## ordered Cd0.6Zn0.4S0.6Se0.4 (R3m, rhombohedral)
SevenNet-l3i5 (machine-learned potential) results
atomic volume: 25.2 A^3/atom

## Sn2CoAg5 (Pmm2, orthorhombic)
vdW-DF results
atomic volume: 19.7 A^3/atom

## cubic RuO4, (111)-plane biaxial strain: +1.2%
PET-MAD-S 1.6+D3(BJ) (machine-learned potential) results
atomic volume: 15.3 A^3/atom

## CdO (P63mc, hexagonal)
DFT (r2SCAN) results
atomic volume: 16.3 A^3/atom
measured: CdO (Fm-3m): volume 12.94 Å³/atom (diffraction)

## 2H-AlP
DFT-PBEsol results
atomic volume: 20.5 A^3/atom

## FeLiS2 (P-3m1, trigonal)
DFT (LDA) results
atomic volume: 13.3 A^3/atom

## ordered Sc0.5In0.25Al0.25N (R3m, rhombohedral)
DFT-PBEsol results
atomic volume: 10.8 A^3/atom

## Si5C3Ge2 (R3m, rhombohedral), P = 2.5 GPa
DFT-PBEsol results
atomic volume: 13.3 A^3/atom